As measured, SiO2 (P42/mnm) has an optical gap of 8.75 eV (single crystal, 290 K, optical absorption threshold). quartz (silicon dioxide) [P3₂21] was studied in r²SCAN, where its calculated min. direct gap equals 6.89 eV.
orthorhombic Ag₂Se₃Si [Cmc2₁] was studied in HSE06, where its calculated min. direct gap equals 1.80 eV.